Computed values

Q: What does PBE0@PBE give for MgZnO₂ (P3m1)?
A: The calculated min. direct gap is 4.220 eV.
In experiments on MgZnO2 (alloy, P63mc), the band gap is 4.5 eV (film).

Q: What does GGA-PBE give for the (110) surface of MoB (I41/amd) (6.6 Å film)?
A: The mean NN distance is 2.008 Å, the slab thickness between the outermost nuclei is 5.369 Å and the shortest interatomic contact is 1.764 Å.

Task: estimate the PBE0@PBE result for the (010) Al₄PAs₃ surface (Cm) (4.0 Å film).
Answer: CBM depth below vacuum 3.07 eV

Task: estimate the GGA-PBEsol result for the (11-20) surface of NbSiC2 (R3m) (6.4 Å film).
Answer: mean NN distance 1.887 Å, slab thickness between the outermost nuclei 4.836 Å and shortest interatomic contact 1.801 Å

Task: estimate the TPSS result for a neutral vacant sodium site (VNa) in NaHF₂ (I4/mcm) (32-atom cell, from the pure elements) (remark: doubtful: it includes the strain energy of another functional's geometry).
Answer: formation energy 6.47 eV

Task: estimate the r2SCAN+D3(BJ) result for an ultrathin sheet of WMoTe₄ (Cm) (3 layers).
Answer: mean NN distance 2.719 Å, thickness between the outermost atoms 17.79 Å and average layer-to-layer distance 7.100 Å

Q: What does r²SCAN give for a film with its surfaces parallel to the (010) planes of PdNiGeSi (about 12 Å thick (on the ordered crystal's own axes))?
A: The vacuum work function is 4.86 eV.

Task: estimate the SevenNet-0 (machine-learned potential) result for the (112̄0) ScAlO₃ surface (R3c) (5.1 Å film).
Answer: E_surf 1.31 J m⁻²